IrCuBa3O6 in C2/c
functional: DFT (r2SCAN)
mean atomic volume: 15.7 A^3/atom

LuCoI4F in P-42c
functional: r2SCAN+U
mean atomic volume: 39.3 A^3/atom

VSnMg2O6 in P1
functional: r2SCAN+U
mean atomic volume: 10.7 A^3/atom

NaCoAs in P4/nmm
functional: DFT (r2SCAN)
mean atomic volume: 17.4 A^3/atom

SnCs4F6 in C2
functional: r2SCAN+rVV10
mean atomic volume: 27.4 A^3/atom

Bi3PbMg2Rb3 in Pmmn
functional: r2SCAN+rVV10
mean atomic volume: 37.8 A^3/atom

Ti2PbBi in P-6m2
functional: DFT (r2SCAN)
mean atomic volume: 23.5 A^3/atom

Hf2CuNaSe5 in Cmcm
functional: r2SCAN+rVV10
mean atomic volume: 23.0 A^3/atom
expt.: volume = 23.10 Å³/atom (diffraction)